delafossite CuScO2 [R-3m] by DSH => calculated bandgap energy 4.4 eV [lab value: optical gap = 3.88 eV (3-layer polytype, powder, UV-vis absorption spectra)]